## alpha-Al₂O₃ [No. 167], at 9 GPa
rigid-ion Morse (force field) results
V/N: 8 A^3/atom
experiment: Al2O3 (R-3c) at ambient pressure: volume = 8.47 Å³/atom (diffraction)

## NiAs-type MoN, +2.25% shear strain between [1-100] and [11-20]
PW91 results
density of states within about 0.2 eV of the Fermi energy: 0.496 states/eV per atom
mean Fermi velocity ⟨vF⟩: 6.720 10⁵ m/s
energy relative to the unstrained structure: 3.155 meV/atom
σ_shear: 4.387 GPa

## Be2YN2Cl [P-6m2], -1.6% biaxial strain in the (0001) plane
PET-OMat-S (machine-learned potential) results
V/N: 12 A^3/atom

## PtS₂, 2D sheet
GFN1-xTB (tight binding) results
remark: without LO-TO splitting
highest phonon wavenumber at q = 0 (without LO–TO splitting): 325 cm-1

## gamma-TiCu [No. 129]
PBE results
remark: without LO-TO splitting
highest phonon wavenumber at q = 0 (without LO–TO splitting): 300 cm-1

## SiC₇ [No. 215], +2.4% biaxial strain in the (001) plane, other dimensions held
PET-OMat-S (machine-learned potential) results
remark: without LO-TO splitting
highest phonon wavenumber at q = 0 (without LO–TO splitting): 1151 cm-1

## Sb2Te [Cmce], at 6 GPa
PBEsol results
calculated VBM–CBM gap: 0.0 eV

## B2 YAu [No. 221]
r²SCAN results
V/N: 23 A^3/atom
experiment: volume = 22.54 Å³/atom (diffraction)

## Ru2CoPd [P4/mmm], on the lattice of Fe2CoPd
PW91 results
remark: doubtful
net spin moment: 0.4 μ_B/atom

## Sc₃In₂N₅ [No. 166], -1.6% biaxial strain in the (0001) plane
CHGNet 0.3.0 (machine-learned potential) results
V/N: 12 A^3/atom

## WTiO4 [Cmmm], +1.12% shear strain between [100] and [010]
r²SCAN results
density of states within about 0.2 eV of the Fermi energy: 0.578 states/eV per atom

## InAl₂GaS₆ [No. 8]
HSE06@PBE results
calculated lowest direct bandgap: 1.867 eV

## MgS₃ [No. 113]
PBEsol results
electron effective mass m*: 0.37 m_0

## RuWCrN3 [P3m1]
MACE-MPA-0 (machine-learned potential) results
formation energy from the elements: -0.1 eV per atom

## WMo₃S₈ [No. 25], -0.75% biaxial strain in the (010) plane
rev-vdW-DF2 results
V/N: 18 A^3/atom

## cubic Rb3Bi [Fm-3m], +1.6% uniaxial strain along [110]
RPBE results
density of states within about 0.2 eV of the Fermi energy: 0.049 states/eV per atom
energy relative to the unstrained structure: 0.492 meV/atom
axial stress under uniaxial loading (tensile positive): 0.173 GPa

## YNbO4 [P2/c]
PBE results
V/N: 12 A^3/atom
experiment: YNbO4 (C2/c): volume = 12.36 Å³/atom (diffraction)

## Al3GaN4 [Pm-3m], +2.25% biaxial strain in the (001) plane
PBEsol results
energy relative to the unstrained structure: 11.06 meV/atom
average of the two in-plane principal stresses (tension taken as positive): 8.841 GPa

## Mg2Zn5O7 [R3m], at 4 GPa
PBEsol results
V/N: 11 A^3/atom

## SrTiO₃ [No. 38]
rigid-ion Morse (force field) results
remark: doubtful
V/N: 12 A^3/atom
experiment: SrTiO3 (Pm-3m): volume = 11.91 Å³/atom (diffraction)

## cubic perovskite CsPbI₃
PET-OMat-S (machine-learned potential) results
remark: without LO-TO splitting
highest phonon wavenumber at q = 0 (without LO–TO splitting): 61 cm-1

## NaLuS2 [R-3m]
LDA results
electron effective mass m*: 0.46 m_0

## FePt₂Pd [No. 47]
PET-OMat-S (machine-learned potential) results
bulk modulus K: 74 GPa

## ZnSnS₂ [No. 74]
optB88-vdW results
formation energy from the elements: -0.5 eV per atom

## As2Sb2SeTe5 [Pm], +1% biaxial strain in the (001) plane
PBEsol results
remark: doubtful: the gap is so narrow that the bands may be crossed or inverted
calculated lowest direct bandgap: 0.229 eV

## AgPdSi₂ [No. 63]
optB88-vdW results
formation energy from the elements: 0.1 eV per atom

## matlockite-type BaFI, +1.6% uniaxial strain along [100]
PBEsol results
V/N: 28 A^3/atom
experiment: unstrained BaFI (P4/nmm): volume = 28.74 Å³/atom (diffraction)

## Mg₄HgO₅ [No. 71]
LDA results
electron effective mass m*: 0.34 m_0

## GeSi5C5Sn [Pm]
PBEsol results
V/N: 12 A^3/atom

## BAl₂Sb₂As [No. 156]
PBEsol results
calculated VBM–CBM gap: 0.0 eV

## PbSnTe2 [P4/mmm], -0.75% uniaxial strain along [100]
PBEsol results
energy relative to the unstrained structure: 0.292 meV/atom
axial stress under uniaxial loading (tensile positive): -0.392 GPa

## GeSi₃ [No. 160], -1.5% biaxial strain in the (0001) plane
LDA results
lowest q = 0 optical phonon frequency ν_opt (minus sign if imaginary): 94.36 cm-1